First-principles data

Formula & Symmetry & Case & Method & Remark & Result & measured \\
\hline
Sn4C3Ge & #160 & +0.8% isotropic strain within the (0001) plane & LDA & - & D(E) averaged from about 0.2 eV below to about 0.2 eV above EF 0.126 states/eV per atom; average in-plane stress (tensile positive) 1.460 GPa & - \\
cadmium magnesium sulfide Cd2MgS3 & #119 & - & GGA-PBE & - & computed band gap 1.66 eV & - \\
B2 PdCu & Pm-3m & - & AM05 & - & average volume per atom 13.0 Å3/atom & volume 13.34 Å³/atom (diffraction) \\
Ca3PBi & #187 & - & r²SCAN & - & average volume per atom 36.5 Å3/atom & - \\
Ru4GeSi3 & R3 & -1.5% uniaxial strain along [0001] & GGA-PBE & - & cell length a 6.749 Å; length of lattice vector c 8.223 Å; crystal density 8.618 g/cm³; average nearest-neighbor distance ⟨dNN⟩ 2.410 Å; minimum first-shell distance around Si 2.406 Å; maximum first-shell bond length around silicon 2.983 Å & - \\
ordered CdAl1.5In0.5Se4 & #5 & - & GGA-PBEsol & - & crystal density 4.820 g/cm³; average nearest-neighbor distance ⟨dNN⟩ 2.454 Å; cell length a 8.109 Å; lattice parameter b 11.02 Å; length of lattice vector c 8.115 Å; β (conventional cell) 90.02 ° & - \\
α-LiIO3 & - & +2% isotropic strain within the (0001) plane & PBE+D2 & - & ⟨ε∞⟩ 3.451; polarization-averaged long-wavelength refractive index 1.858; Δn (ne − no) -0.152 & unstrained LiIO3 (P63): electronic permittivity 3.61 (in the basal plane, measured optical dielectric tensor), refractive index 1.86 (single crystal); unstrained LiIO3 (α, P63): size of the birefringence 0.15 (single crystal, approximate, no - ne) \\
magnesium lead sulfide MgPbS2 & #59 & - & GGA-PBEsol & - & softest optical mode frequency at q = 0 (negative if unstable) -75.53 cm⁻¹; ⟨ε∞⟩ 9.608; polarization-averaged long-wavelength refractive index 3.100 & - \\
lithium calcium aluminum fluoride LiCaAlF6 & #162 & - & HSE06@PBE & - & computed band gap 4.95 eV & LiCaAlF6 (Li2ZrF6 type, P-31c): band gap 12.65 eV \\
Al8Te3Se3S2 & P3m1 & - & LDA & - & effective mass of electrons 0.52 m_e & - \\
ordered W0.5Mo0.5CoAl2 & #25 & -0.5% isotropic strain within the (001) plane & PET-OMat-S (machine-learned potential) & not the ground state & strain energy Es 0.460 meV atom⁻¹; average in-plane stress (tensile positive) -1.107 GPa & - \\
tantalum tungsten vanadium carbide Ta4WVC6 & #156 & -2.4% isotropic strain within the (0001) plane & PET-MAD-S 1.6 (machine-learned potential) & - & strain energy Es 16.47 meV atom⁻¹; average in-plane stress (tensile positive) -10.70 GPa & - \\
cubic BaTiO3 & #221 & +1.5% (001) biaxial strain, out-of-plane dimension fixed & GGA-PBEsol & doubtful & harmonic mean of the directional hole effective masses 1.129 m_e & - \\
face-centered cubic Mo & - & - & r²SCAN+rVV10 & - & D(E) averaged from about 0.2 eV below to about 0.2 eV above EF 1.226 states/eV per atom; average vF 5.508 10⁵ m/s & - \\
ordered Sn0.25Ge0.25Si0.5O2 & #6 & - & revPBE+D3(BJ) & doubtful: it includes the strain energy of another functional's geometry & formation energy per atom -2.02 eV per atom & - \\
Hg-Ga compound HgGa & #39 & at the lattice parameters of InGa & r²SCAN & doubtful & D(E) averaged from about 0.2 eV below to about 0.2 eV above EF 0.406 states/eV per atom & - \\